crystal & symmetry & case & functional & remark & result & experiment \\
\hline
orthorhombic HfTi3N4 & #65 & biaxial ε∥ = +1%, (100) plane & GFN1-xTB (tight binding) & - & volume 9.5 Å³/atom & - \\
tetragonal Sr6CN2Se & #123 & - & SevenNet-0 (machine-learned potential) & - & lowest optical phonon at the zone centre (negative if imaginary) -149.5 cm⁻¹ & - \\
hexagonal SrScGeH & #187 & - & DFT (PBE) & - & shear modulus (Hill average) 27.40 GPa; Young's modulus (Hill average) 69.25 GPa; Poisson's ratio (Hill average) 0.264; longitudinal speed of sound in a polycrystal 4.625 km/s; transverse speed of sound in a polycrystal 2.621 km/s; elastic Debye temperature 312.2 K & - \\
ZrTiO4 & Cmmm & +0.75% uniaxial strain along [001] & DFT (PBE) & - & volume 11.9 Å³/atom & - \\
rhombohedral LaLiH2F2 & #160 & at 8 GPa & DFT (PBEsol) & - & density 4.854 g/cm³; mean distance to the nearest neighbour 1.974 Å; mean distance from the La site to its first shell of neighbours 2.195 Å & - \\
trigonal ZrMoSe3Te & #156 & -2.4% (0001) biaxial strain, out-of-plane dimension fixed & r2SCAN+rVV10 & - & mean distance to the nearest neighbour 2.638 Å; shortest distance from Te to its first shell of neighbours 2.925 Å; longest distance from Te to its first shell of neighbours 2.925 Å & - \\
ZrO2 & P42/nmc & +1% uniaxial strain along [110] & PET-OMat-S (machine-learned potential) & - & lowest optical phonon at the zone centre (negative if imaginary) 82.19 cm⁻¹ & - \\
monoclinic YLuTaNbO8 & #3 & - & MACE-MPA-0 (machine-learned potential) & - & bulk modulus 126 GPa & - \\
wurtzite indium monoantimonide & #186 & biaxial ε∥ = -1%, (11-20) plane & revPBE+D3(BJ) & - & volume 34.4 Å³/atom & unstrained InSb (F-43m): volume = 33.85 Å³/atom (diffraction) \\
hexagonal MnS (manganous sulfide) & #194 & at 15 GPa & DFT (PBE) & - & theoretical band gap 0.00 eV & - \\
CaZnCl4 & - & sheet & HSEsol & - & ionization energy 8.94 eV & - \\
trigonal SnGe3 & #156 & +1.5% [1-100]/[11-20] shear strain & DFT (PBEsol) & - & lowest optical phonon at the zone centre (negative if imaginary) 36.27 cm⁻¹ & - \\
trigonal Ru2IrNi & #156 & - & MS2 & - & density of states within about 0.2 eV of the Fermi level 0.940 states/eV per atom; mean Fermi velocity 4.127 10⁵ m/s & - \\
trigonal Se (elemental selenium) & #152 & - & PBE+D3(BJ) & without LO-TO splitting & highest zone-center phonon frequency 203 cm-1 & highest zone-centre phonon = 29.5 meV, or 238 cm⁻¹ (trigonal, A1 mode, Raman) \\
trigonal HfZrMoN3 & #156 & - & SevenNet-0 (machine-learned potential) & - & shear modulus (Hill average) 13.75 GPa; Young's modulus (Hill average) 40.38 GPa; elastic constant C11 274.9 GPa; elastic constant C12 242.0 GPa; elastic constant C13 166.0 GPa; elastic constant C33 233.7 GPa & - \\
tetragonal ZrTa & #123 & - & DFT (PBE) & - & volume 20.5 Å³/atom & - \\
monoclinic MgCd4Zn3O8 & #6 & +1.2% [001] uniaxial strain & r2SCAN meta-GGA & - & lattice constant a 8.088 Å; lattice constant b 3.381 Å; lattice constant c 8.239 Å; density 5.907 g/cm³; mean distance to the nearest neighbour 2.029 Å; shortest distance from Zn to its first shell of neighbours 1.961 Å & - \\
monoclinic VFeP2S6 & #5 & biaxial ε∥ = +1%, (001) plane & rVV10 & - & volume 19.8 Å³/atom & - \\
tetragonal Ni12PbSn3 & #123 & - & DFT (PBE) & - & largest spin moment on one atom 0.000 μB & - \\
orthorhombic PbSn3O8 & #65 & - & MACE-MPA-0 (machine-learned potential) & - & shear modulus (Hill average) 75.71 GPa; Young's modulus (Hill average) 196.1 GPa & - \\
Ba2HfTiO6 & P4/mmm & at 8 GPa & HSE06 hybrid DFT & - & theoretical smallest direct gap 3.916 eV & - \\
CsKCl2 & Cmcm & - & revPBE+D3(BJ) & - & mean electron effective mass 0.45 m_e & - \\
rhombohedral GeSi4C5 & #160 & at 10 GPa & GFN1-xTB (tight binding) & - & theoretical band gap 0.00 eV & - \\
tetragonal Cs3HI2 & #123 & - & GW (G0W0@PBE) & - & theoretical band gap 4.92 eV & - \\